Crystal, Space group, Case, Functional, Result, experiment
GeSi4C4Sn, "I-4, no. 82", "+1.5% uniaxial strain along [001], other dimensions held", hybrid DFT (HSE06), computed VBM–CBM gap 1.73 eV, -
SrGa2Po4, I422, -, PET-MAD-S 1.6 (machine-learned potential), Voigt–Reuss–Hill shear modulus 13.91 GPa; E_Hill 35.52 GPa; elastic constant C11 35.76 GPa; elastic constant C12 20.64 GPa; elastic constant C13 17.78 GPa; elastic constant C33 58.69 GPa, -
scandium orthovanadate, "Cmcm, no. 63", -, DFT (PBEsol), computed lowest direct bandgap 3.029 eV, "ScVO4 (I41/amd): optical gap 3.49 eV (77 K, lowest band of the luminescence excitation spectrum)"
LaMoN3, "Cmcm, no. 63", -, DD-r²SCANH, computed VBM–CBM gap 1.98 eV, -
CsTlSnCl5Br, "Imm2, no. 44", -, r²SCAN+SOC, me* 0.52 mₑ, -
VZr2CN2, "Imm2, no. 44", -, r²SCAN+rVV10, D(E) averaged from about 0.2 eV below to about 0.2 eV above EF 0.492 states/eV per atom, -
Mg2HfZr3In6, "I4mm, no. 107", at 4.5 GPa, r²SCAN+SOC, D(E) averaged from about 0.4 eV below to about 0.4 eV above EF 0.469 states/eV per atom, -
TaMoCuPt, "Pmmm, no. 47", on the lattice of TaMoIrPt, r²SCAN+SOC, D(E) averaged from about 0.2 eV below to about 0.2 eV above EF 0.771 states/eV per atom; Fermi-surface average of vF 4.072 10⁵ m/s, -